According to HSEsol, the (110) zinc tin antimonide surface (I-42d) (6.7 Å thick layer) has a computed direct gap Eg,dir of 0.729 eV. Experiment gives bulk ZnSnSb2 (I-42d) a band gap of 0.4 eV.

According to MACE-MPA-0 (machine-learned potential), the (11-20) Sn2Pb3SSe4 surface (R3m) (8.5 Å thick layer) has a surface energy per unit area of 0.17 J/m2.

According to rev-vdW-DF2, H5P3O10 (P-1) (remark: doubtful) has a hole effective mass (harmonic mean over directions) of 7.114 m_e.

According to DFT (PBE), the (100) B19 IrMo surface (Pmma) (11.1 Å thick layer) has a mean NN distance of 2.666 Å, a film thickness (nucleus to nucleus) of 8.789 Å and a shortest nearest-neighbor distance of 2.643 Å.

At the DFT (LDA) level, Ti5HfN6 (P2/m) shows a N(E) within ~0.4 eV of EF of 0.379 states/eV per atom.

At the DFT (PBEsol) level, ordered Ga1.5Al0.5O3 (Cm) shows a formation enthalpy of -2.22 eV per atom.

At the vdW-DF-cx level, a two-dimensional crystal of Hg2PI (R3m) (1L) shows a N(E) within ~0.2 eV of EF of 0.034 states/eV per atom.

At the MACE-MPA-0+D3(BJ) (machine-learned potential) level, HfSiC2 (P3m1) (remark: without LO-TO splitting) shows an ω_max(Γ) of 740 cm^-1.

According to DFT (LDA), substitutional P on the Se site (PSe) (site 3 of 3) in MoW3Se6Te2 (Pmm2) (substitution level 1/12) has a computed occupied-unoccupied gap of 0.000 eV.

At the DFT (PBEsol) level, CdSe2O5 (C2/c) shows a unit cell dimension a of 8.092 Å, a lattice parameter b of 11.34 Å, a cell length c of 5.934 Å, a calculated density of 4.852 g/cm³, a mean NN distance of 1.776 Å and a conventional unit-cell parameter β of 118.2 °. Measurements on it find a = 8.024, b = 11.319, c = 6.02 Å (on the paper's own axes).

At the DFT (PBE) level, the (010) VCrP2 surface (Imm2) (6.3 Å thick layer) (remark: doubtful) shows a N(E) within ~0.2 eV of EF of 0.956 states/eV per atom.

At the DFT (r2SCAN) level, InAgI4 (P2/m) (remark: doubtful: it includes the strain energy of another functional's geometry) shows a formation enthalpy of -0.66 eV per atom.

According to DFT (PBE), the (001) surface of Ni2Cu3 (C2/m) (12.0 Å film) has a surface energy per unit area of 2.28 J/m2.

At the DFT (r2SCAN) level, the (11-20) NiCoFe surface (P3m1) (4.9 Å thick layer) shows a N(E) within ~0.2 eV of EF of 0.848 states/eV per atom, a spin polarization near the Fermi level of -67.15 % and a max. atomic spin moment ms of 3.139 μB.

According to revTPSS, Si6CGe5 (P3m1) has a N(E) within ~0.4 eV of EF of 0.084 states/eV per atom.

According to DFT (LDA), the (010) HfTi2CN2 surface (Immm) (8.9 Å thick layer) (remark: doubtful: it includes the strain energy of another functional's geometry) has a surface energy per unit area of 1.74 J/m2.

At the DFT (PBE) level, the (111) L12 Co3Ta surface (Pm-3m) (10.5 Å thick layer) shows a surface energy per unit area of 2.75 J/m2.

According to DFT (LDA), a neutral Al-on-P antisite (AlP) (next to 1 Al and 3 Ga) in ordered Ga0.5Al0.5P (R3m) (28-atom supercell, referenced to the pure elements) (remark: doubtful: it includes the strain energy of another functional's geometry) has an E_f of 3.47 eV.

According to PBEsol+D3, the (010) La3SiI5 surface (P-1) (8.7 Å thick layer) has an electron affinity χ of 3.47 eV.

At the DFT (r2SCAN) level, the (110) zinc-blende ZnSe surface (16.2 Å thick layer) (remark: doubtful: it includes the strain energy of another functional's geometry) shows a surface energy per unit area of 0.42 J/m2. Experimentally, it has a surface energy of 0.6 J/m² ((110) face, fracture energy, fracture experiments).

At the DFT (PBE) level, the (110) tetragonal germanium(IV) oxide surface (12.7 Å thick layer) shows a surface energy per unit area of 0.77 J/m2.

At the DFT (PBEsol) level, a neutral vacancy on the Ru sublattice (VRu) in RuFe7 (Im-3m) (supercell of 32 atoms) shows a N(E) within ~0.4 eV of EF of 1.021 states/eV per atom, a spin polarization near the Fermi level of 22.80 % and a max. atomic spin moment ms of 2.461 μB.

According to PBE+D3(BJ), substitutional Sb on the Zr site (SbZr) in Zr2HfS6 (C2/m) (16.7% Sb substitution) (remark: doubtful: the moment doesn't fit the electron count, so bands are partly filled on this k-mesh) has a total magnetic moment per cell of 0.538 μB and a max. atomic spin moment ms of 0.061 μB.

According to DFT (PBE), K4Ag2SbBi (Amm2) has a hole effective mass (harmonic mean over directions) of 1.288 m_e.